Q: What does DFT-PBEsol give for beta′-CdAg?
A: The volume per atom is 18.1 A^3/atom.
In experiments on CdAg (Pm-3m), the volume is 18.46 Å³/atom (diffraction).